Computed values

| Formula | Symmetry | System | Method | Remark | Result | lab value |
|---|---|---|---|---|---|---|
| Co$_{8}$Ir | I4/mmm | at a pressure of 16 GPa | DFT-PBEsol | - | DOS within ~0.2 eV of E$_{F}$ 1.373 states/eV per atom; spin polarization P close to the Fermi level -28.46 %; highest spin moment of any atom 1.494 μ_B | - |
| Sb$_{2}$S$_{2}$Se | R$\bar{3}$m | - | DFT (LDA) | - | atomic volume 23.7 A^3/atom | - |
| GaPd$_{2}$Ti$_{2}$Sb | Pmm2 | - | DFT-HSE06 | - | atomic volume 18.3 A^3/atom | - |
| In$_{3}$AlRh$_{2}$Ir$_{2}$Fe$_{4}$Hf$_{4}$ | Fmm2 | - | DFT-r2SCAN | - | E$_{f}$ -0.45 eV per atom | - |
| ZnHg$_{3}$STe$_{3}$ | R3m | - | DFT-HSE06 | - | calculated VBM–CBM gap 0.00 eV | - |
| GePb$_{8}$C$_{3}$ | P3m1 | - | MS2 | doubtful: it includes the strain energy of another functional's geometry | E$_{f}$ 0.88 eV per atom | - |
| In$_{2}$B$_{2}$As$_{3}$Sb | Fmm2 | at a pressure of 1 GPa | DFT-r2SCAN | - | cell length a 7.596 angstrom; b lattice parameter 7.686 angstrom; lattice constant c 11.72 angstrom; density 5.803 g/cc; ⟨d$_{NN}$⟩ 2.293 angstrom; shortest B–X distance (X in the first shell) 2.135 angstrom | - |
| SnCdCu$_{2}$S$_{2}$Se$_{2}$ | Amm2 | - | DFT-PBEsol | - | atomic volume 22.4 A^3/atom | - |
| Ti7Ni6 | R-3m | - | DFT-r2SCAN | - | E$_{f}$ -0.35 eV per atom | - |
| Mn6ZnSnN2 | P4/mmm | +3% uniaxial strain along [100] | DFT-r2SCAN | - | atomic volume 13.3 A^3/atom | - |
| NbTiVS$_{6}$ | Cm | - | rev-vdW-DF2 | - | DOS within ~0.2 eV of E$_{F}$ 0.558 states/eV per atom; spin polarization P close to the Fermi level 0.38 %; highest spin moment of any atom 0.923 μ_B | - |
| Sn$_{4}$Ni$_{2}$Co | R$\bar{3}$m | - | MACE-MPA-0 (machine-learned potential) | without LO-TO splitting | maximum zone-center phonon frequency (no LO-TO splitting) 202 cm-1 | - |
| NaAg3HfTe4 | P-43m | - | M06-SX | - | calculated lowest direct bandgap 3.053 eV; directional harmonic mean hole mass ⟨1/m$_{h}$*⟩⁻¹ 0.464 m_0 | - |
| NiLi$_{2}$Br$_{5}$ | Cm | - | PBEsol+DMFT | - | calculated VBM–CBM gap 0.00 eV | - |
| YTaBi2O8 | Immm | - | SevenNet-0 (machine-learned potential) | - | isotropic shear modulus μ (Hill approximation) 49.53 GPa; Young's modulus (Voigt–Reuss–Hill average) 131.8 GPa; max. Γ phonon freq. (computed cell) 751.9 cm-1; Poisson's ratio (Voigt–Reuss–Hill average) 0.331; longitudinal sound velocity v$_{l}$ (polycrystalline) 5.073 km/s; S-wave velocity of the polycrystalline material 2.550 km/s | - |
| TlHgCsCl$_{6}$ | P312 | +2% uniaxial deformation along [11$\bar{2}$0] | AM05 | - | electron band mass 0.89 m_0 | - |
| rock-salt CsH | Fm-3m | - | PBEsol+D3(BJ) | - | isotropic shear modulus μ (Hill approximation) 8.30 GPa; Young's modulus (Voigt–Reuss–Hill average) 20.11 GPa; single-crystal elastic constant C11 33.62 GPa; single-crystal elastic constant C12 0.58 GPa; single-crystal elastic constant C44 5.04 GPa | - |
| MoZnO$_{4}$ | C2/c | - | rVV10 | - | bulk modulus B 60 GPa | - |
| CoPt$_{2}$Fe | Pmmm | - | DFT-HSE06 | - | calculated VBM–CBM gap 0.00 eV | - |
| Mo$_{4}$Co$_{2}$Ta$_{3}$ | P$\bar{3}$m1 | - | MACE-MPA-0 (machine-learned potential) | - | isotropic shear modulus μ (Hill approximation) 59.86 GPa; Young's modulus (Voigt–Reuss–Hill average) 164.9 GPa; single-crystal elastic constant C11 302.2 GPa; single-crystal elastic constant C12 175.8 GPa; single-crystal elastic constant C13 187.1 GPa; single-crystal elastic constant C33 314.4 GPa | - |
| VSc$_{2}$AsO$_{8}$ | Amm2 | (001) plane strained biaxially by +1.5% | DFT-r2SCAN | - | 50th-percentile optical transition energy 7.616 eV; elastic strain energy 3.207 meV atom⁻¹; mean biaxial stress (tension positive) 2.817 GPa | - |
| MgCdO2 | P4/nmm | - | DFT-HSE06 | doubtful: it includes the strain energy of another functional's geometry | E$_{f}$ -1.83 eV per atom | - |
| In$_{3}$Ag$_{2}$Ni | P3m1 | - | SevenNet-l3i5 (machine-learned potential) | - | atomic volume 20.4 A^3/atom | - |
| V$_{2}$O$_{5}$ | Pmma | lattice fixed to that of Ta$_{2}$O$_{5}$ | mTASK | doubtful: so small a gap may close between the k-points | calculated VBM–CBM gap 0.06 eV | unstrained V2O5 (orthorhombic layered (Pmmn)): optical gap 2.3 eV (single crystal, 300 K, transmission EELS) |
| Pd$_{2}$TiMg | Cmmm | - | PET-MAD-S 1.6 (machine-learned potential) | - | E$_{f}$ -0.62 eV per atom | - |
| W$_{2}$SrSe$_{6}$ | C2/m | - | DFT-PBEsol | - | onset energy of strong light absorption (abs. coeff. 10/μm) 0.733 eV; power reflection coefficient at 589 nm 33.10 %; real refractive index (589 nm) 2.974; optical extinction coefficient at a wavelength of 589 nm 1.410; real refractive index (193 nm) 1.681; optical extinction coefficient at a wavelength of 193 nm 1.734 | - |
| Nb$_{2}$CaSrO$_{6}$ | Pmn2$_{1}$ | +2.25% uniaxial deformation along [010] | LAK | - | DOS within ~0.4 eV of E$_{F}$ 0.311 states/eV per atom | - |
| CoCaGe | P4/nmm | at a pressure of 3 GPa | HSE12s | - | calculated VBM–CBM gap 0.00 eV | - |
| AlMn | Pm$\bar{3}$m | - | MN12-SX | - | DOS within ~0.2 eV of E$_{F}$ 0.315 states/eV per atom; spin polarization P close to the Fermi level -32.99 %; highest spin moment of any atom 3.463 μ_B | AlMn (τ, P4/mmm): ordered moment 1.94 μB (for Mn) |
| ZnHg$_{2}$Cd$_{2}$Se$_{5}$ | I$\bar{4}$m2 | [001] axis strained by +2%, remaining dimensions unchanged | DFT-HSE06 | - | calculated VBM–CBM gap 0.71 eV | - |
| Hg$_{2}$Cd$_{3}$S$_{4}$Te | Imm2 | - | DFT-PBEsol | - | atomic volume 26.8 A^3/atom | - |
| W$_{5}$MgSe$_{8}$ | F$\bar{4}$3m | - | PET-OMat-S (machine-learned potential) | - | longitudinal sound velocity v$_{l}$ (polycrystalline) 4.007 km/s; S-wave velocity of the polycrystalline material 1.575 km/s; θ$_{D}$ from elastic constants 190.2 K | - |